Computed values

According to HSE06 hybrid DFT, YZnPO (space group R-3m) has a calculated band gap of 2.04 eV.

At the r²SCAN with the RPA's correction level, a neutral O vacancy in tetragonal LaVO4 (space group I41/amd) shows a RPA-corrected oxygen vacancy formation energy of 5.44 eV.

At the r2SCAN meta-GGA level, LaMgNi2Sn2 (space group P-3m1) shows a ΔHf of -0.50 eV per atom.

According to r²SCAN+rVV10, BaIn (space group R-3m) has a bulk modulus B0 of 16 GPa.

At the r2SCAN meta-GGA level, LaAu7Al5 (space group Imm2) shows a magnetic moment of 0.00 μB per atom.

At the vdW-DF3-opt2 level, Y2BC (space group C2/m) shows a volumetric mass density of 4.52 g/cm3, an energy above the convex hull of competing phases of 5 meV atom⁻¹ and a density of states at the Fermi energy of 0.45 per eV per atom.

According to r2SCAN meta-GGA, the (210) surface plane of LaAg2Cd (space group Fm-3m) (remark: perhaps lowered by a distortion) has a surface energy of 0.84 J/m2.

According to RPBE, the (010) surface of SrRuO3 (space group Pnma) has a hydrogen adsorption energy calculated with the RPBE functional of -0.73 eV.

At the r²SCAN+rVV10, against HSE06's band edges level, a Na dopant on a Zn site (NaZn) in MgCd2ZnSe4 (space group I-4) shows an acceptor ionization energy of 0.58 eV and a deepest defect transition level, from the nearer of the VBM and CBM of 0.58 eV.

According to r²SCAN+rVV10, the (10-11) surface plane of SrCd2Sb2 (space group P-3m1) has a surface energy of 0.47 J/m2.

According to r2SCAN meta-GGA, SrIr2O6 (space group Pnma) has a largest local moment of 0.54 μB, a saturation magnetic polarisation Js of 0.00 T, an abs((N_↑ − N_↓)/(N_↑ + N_↓)) at EF of 0.00 % and an energy by which FM order is favored over the best competing order of -12 meV per magnetic atom.

At the r²SCAN+rVV10 level, the (21-31) surface plane of Mg2RhCu3 (space group R-3m) shows a work function φ of 4.02 eV.

At the r2SCAN meta-GGA level, La5Al9 (space group R-3m) (remark: the magnetic order is undecided) shows a magnetic moment of 0.05 μB per atom.

According to r²SCAN+rVV10, CdC2N4H8S2Br2 (space group Pnma) has a ΔHf of -0.40 eV per atom.

According to DD-r²SCANH with spin-orbit coupling, raspite-type PbWO4 has a minimum direct energy gap less the fundamental gap with the dielectric-dependent hybrid DD-r²SCANH of 0.03 eV.

At the r²SCAN+rVV10 level, BaMg2Sb2 (space group P-3m1) shows a volume of 32.1 Å³/atom. As measured, it has a volume of 31.92 Å³/atom (diffraction).